When trigonal Li<sub>14</sub>Mn<sub>2</sub>O<sub>9</sub> (P-3) (+3% biaxial strain in the (0001) plane) is calculated with HSE06 hybrid DFT, the magnetic moment is 0.40 μ_B/atom.
When CsRbK4I6 (C2/m) is calculated with r2SCAN meta-GGA, the atomic volume is 47.9 Å^3/atom.
When tetragonal GaAl<sub>4</sub>As<sub>2</sub>Sb<sub>3</sub> (I-4m2) (-0.5% biaxial strain in the (001) plane) is calculated with AK13, the reciprocal of the direction-averaged inverse hole effective mass is 0.264 mₑ.
When coronene (C<sub>24</sub>H<sub>12</sub>) (at 2 GPa) is calculated with M06-2X, the calculated lowest direct bandgap is 5.174 eV. Measurements on C24H12 (P21/c) find an optical gap of 2.8 eV (film, 100 nm, electron energy-loss spectroscopy).
We ran r2SCAN meta-GGA on hexagonal BaMnCO<sub>3</sub>F<sub>2</sub> (P6<sub>3</sub>/m) (spins ferromagnetic) and found that its ΔH<sub>f</sub> is -2.67 eV/atom.
When tetragonal EuRu<sub>2</sub>SiP (I4mm) is calculated with TASK, the magnetic moment is 1.37 μ_B/atom.
We ran GGA-PBEsol on orthorhombic Hf<sub>2</sub>ZrTiN<sub>4</sub> (Pmmm) and found that its lowest optical-branch frequency at the BZ center (negative for an imaginary mode) is 119.0 cm-1.
When CdBeZn2S4 (I-42m) is calculated with GGA-PBEsol, the atomic volume is 19.0 Å^3/atom.
We ran r2SCAN meta-GGA on orthorhombic Mg<sub>4</sub>Co (Ibam) and found that its magnetic moment is 0.27 μ_B/atom.
When Ta4RhAl (I422) is calculated with HSE06 hybrid DFT, the calculated VBM–CBM gap is 0.00 eV.
When orthorhombic Ru<sub>3</sub>CoPt<sub>2</sub>Ni<sub>2</sub> (Pmmm) is calculated with PET-OMat-S (machine-learned potential) (remark: without LO-TO splitting), the top zone-centre optical mode is 236 cm-1.
We ran r2SCAN meta-GGA on tetragonal Ba<sub>2</sub>ScFeO<sub>6</sub> (P4/mmm) (spins up-up-down) (remark: doubtful) and found that its energy relative to the FM-initialized state is 81.02 meV per Fe atom.
We ran GGA-PBEsol on rhombohedral AgErS<sub>2</sub> (R-3m) and found that its magnetic moment is 0.73 μ_B/atom.
When trigonal TiCuAgF<sub>8</sub> (P3m1) (at 8 GPa) is calculated with r2SCAN meta-GGA (remark: doubtful), the DOS near E<sub>F</sub> (about ±0.4 eV) is 0.115 states/eV per atom and the largest on-site spin moment is 0.826 μ_B.
We ran TASK on Pt2Si3 (P63/mmc) (at 12 GPa) and found that its DOS near E<sub>F</sub> (about ±0.2 eV) is 0.203 states/eV per atom.
We ran PET-OMat-S (machine-learned potential) on IrAg2CuAl4 (P3m1) and found that its atomic volume is 16.0 Å^3/atom.
We ran HSE06 hybrid DFT on As2Sb2Se3Te3 (Pm) and found that its calculated VBM–CBM gap is 0.00 eV.
When tetragonal Cu<sub>2</sub>CoTiSe<sub>4</sub> (I-42m) is calculated with r2SCAN meta-GGA, the magnetic moment is 0.38 μ_B/atom.
When tetragonal AuCd<sub>2</sub>AlTe<sub>4</sub> (I-42m) is calculated with PBE0, the calculated lowest direct bandgap is 1.868 eV.
When rhombohedral SmCsSe<sub>2</sub> (R-3m) is calculated with PBEsol+SOC, the DOS near E<sub>F</sub> (about ±0.2 eV) is 2.051 states/eV per atom, the largest on-site spin moment is 5.162 μ_B and the largest orbital moment magnitude on any atom is 1.988 μ_B.
When triclinic CuFeBr<sub>2</sub>I<sub>2</sub> (P1) is calculated with r2SCAN meta-GGA, the incompressibility is 9 GPa.
When LiAlSe2 (I-42d) (uniaxial strain ∥ [100]: -0.8%) is calculated with r2SCAN meta-GGA, the reciprocal of the direction-averaged inverse hole effective mass is 0.606 mₑ, the total energy per atom referenced to zero strain is 0.083 meV per atom and the uniaxial stress (tension positive) is -0.203 GPa.
When rhombohedral Ba<sub>3</sub>As<sub>2</sub>O<sub>8</sub> (R-3m) is calculated with HSE06 hybrid DFT (remark: doubtful: two programs disagree under PBEsol), the reciprocal of the direction-averaged inverse hole effective mass is 2.347 mₑ.
When trigonal CoTeBr (P3m1) is calculated with HSE06 hybrid DFT, the electron band mass is 1.93 mₑ.